Calculated properties

trigonal In₅S₄Tl₃ [P3m1] was studied in HSE, where its volume equals 29 Å³ per atom. Within PET-OMat-S (machine-learned potential), quaternary Heusler CoCrFeGe [F4̄3m] is found to have a volume of 12 Å³ per atom. trigonal Ag₂Ga₂LaSr [P3̄m1] was studied in HSE12 (remark: doubtful: it relaxed to a cell whose proportions differ from the given one's by over 8%), where its calculated band gap equals 0.0 eV. MnNiPdO6 [P312] was studied in r2SCAN+rVV10, where its lowest optical phonon at the zone centre (negative if imaginary) equals 183.9 cm⁻¹. rhombohedral AuCuO₂ [R3̄m] was studied in GGA-PBEsol, where its lowest optical phonon at the zone centre (negative if imaginary) equals 119.0 cm⁻¹. cubic ordered MgTe₀.₇₅Se₀.₂₅ [Pm3̄m] was studied in evGW0@r2SCAN, where its calculated band gap equals 1.5 eV. Within HISS, orthorhombic ordered In₀.₂₅Al₀.₇₅As [Pmm2] is found to have a calculated smallest direct gap of 2.258 eV. tetragonal AuV [P4/nmm] was studied in v2-sregTM, where its density of states within about 0.2 eV of the Fermi level equals 0.809 states/eV per atom, its mean Fermi velocity equals 3.105 10⁵ m/s, its spin polarisation near the Fermi level equals 9.73 % and its largest spin moment on one atom equals 0.645 μB. Within r²SCAN, monoclinic BeCuGaSe₃ [Cm] is found to have a shear modulus (Hill average) of 38.13 GPa, a Young's modulus (Hill average) of 97.32 GPa, a Poisson's ratio (Hill average) of 0.276, a longitudinal speed of sound in a polycrystal of 4.873 km/s and a transverse speed of sound in a polycrystal of 2.709 km/s. PdSn2 [Pnnm] was studied in DFT-LDA, where its lowest optical phonon at the zone centre (negative if imaginary) equals 41.47 cm⁻¹. tetragonal GeMn₂Pt [P4/mmm] (uniaxial strain ε = -1.2% along [100]) was studied in WC, where its density of states within about 0.2 eV of the Fermi level equals 0.819 states/eV per atom, its mean Fermi velocity equals 2.499 10⁵ m/s, its spin polarisation near the Fermi level equals -50.79 % and its largest spin moment on one atom equals 3.143 μB. Within r2SCAN+D4, cubic Li₂O [Fm3̄m] (uniaxial strain ε = +4.5% along [001]) (remark: without LO-TO splitting) is found to have a top optical phonon of 552 cm⁻¹. In experiments on unstrained Li2O (antifluorite, Fm-3m), the highest zone-centre phonon is 520 cm⁻¹ (powder, Raman spectroscopy). Within r2SCAN+D4, orthorhombic InK₂LiSeTe [I2₁2₁2₁] (remark: doubtful: it includes the strain energy of another functional's geometry) is found to have an energy of formation of -0.9 eV per atom. monoclinic Br₂CaH₄O₂ [C2/m] was studied in AM05, where its volume equals 19 Å³ per atom. tetragonal MoNbW₂ [P4/mmm] was studied in HSE, where its calculated band gap equals 0.0 eV. rhombohedral Lu₆S₁₂Te [R3̄] was studied in GGA-PBEsol, where its density equals 6.202 g/cm³, its mean distance to the nearest neighbour equals 2.598 Å, its lattice constant a equals 11.49 Å, its lattice constant c equals 10.97 Å and its mean distance from the Lu site to its 7 nearest neighbours equals 2.728 Å. Within r²SCAN, NbCo5 [Cmmm] (remark: without LO-TO splitting) is found to have a top optical phonon of 276 cm⁻¹. Within HSE, TiCuAl5 [P4/mmm] is found to have an elastic constant C33 of 172.5 GPa, an elastic constant C44 of 51.50 GPa, a Poisson's ratio (Hill average) of 0.301, a longitudinal speed of sound in a polycrystal of 6.645 km/s, a transverse speed of sound in a polycrystal of 3.546 km/s and an elastic Debye temperature of 470.0 K. orthorhombic Au₈BaLa₂Sr [Immm] was studied in BEEF-vdW, where its density of states within about 0.4 eV of the Fermi level equals 0.606 states/eV per atom. Within r²SCAN, Mg2CdZnO4 [Cm] (+1% biaxial strain in the (001) plane) is found to have a lowest optical phonon at the zone centre (negative if imaginary) of 77.61 cm⁻¹, a mean electronic relative permittivity of 3.661 and a long-wavelength refractive index (mean over directions) of 1.913. orthorhombic GeO₄Zr [Cmmm] was studied in MS2, where its calculated band gap equals 1.7 eV. Within r²SCAN, LaPtSi [I41md] (-1% biaxial strain in the (001) plane) is found to have a lattice constant a of 4.238 Å, a lattice constant c of 14.71 Å, a density of 9.107 g/cm³, a mean distance to the nearest neighbour of 2.695 Å, a shortest distance from La to its first shell of neighbours of 3.199 Å and a longest distance from La to its first shell of neighbours of 3.274 Å. As measured, unstrained LaPtSi (LaPtSi type, I41md) has a = 4.249 Å. Within GGA-PBEsol, monoclinic ordered Ge₀.₅Si₁.₅C₃ [Cm] is found to have a bulk modulus of 210 GPa. Within r²SCAN, gupeiite (Fe₃Si) (-2.4% [001] uniaxial strain, lateral dimensions fixed) (remark: doubtful) is found to have an energy relative to the unstrained cell of 4.442 meV/atom. LaFClI [R3m] (-0.75% biaxial strain in the (0001) plane) was studied in PBEsol+D3, where its volume equals 26 Å³ per atom. Within BLYP, orthorhombic Br₃ClIn₂Pd [Amm2] is found to have an energy of formation of -0.8 eV per atom. tetragonal GaRhV₂ [P4/mmm] was studied in GGA-PBEsol, where its volume equals 13 Å³ per atom. Within HSE, trigonal ordered HfS₁.₂₅Te₀.₇₅ [P3m1] is found to have a density of states within about 0.4 eV of the Fermi level of 0.179 states/eV per atom. Within DFT-LDA, monoclinic PdPtSi₂Zn [C2] is found to have a density of states within about 0.4 eV of the Fermi level of 0.299 states/eV per atom. monoclinic ClSbSe [P2₁/m] was studied in SevenNet-0+D3(BJ) (machine-learned potential), where its energy of formation equals -0.6 eV per atom. monoclinic Pt₂S₃Se₃Zr [Cm] was studied in rVV10, where its energy of formation equals -0.7 eV per atom. Within r²SCAN, tetragonal CuRh₄Ti₅ [P4/mmm] is found to have a lowest optical phonon at the zone centre (negative if imaginary) of 55.69 cm⁻¹.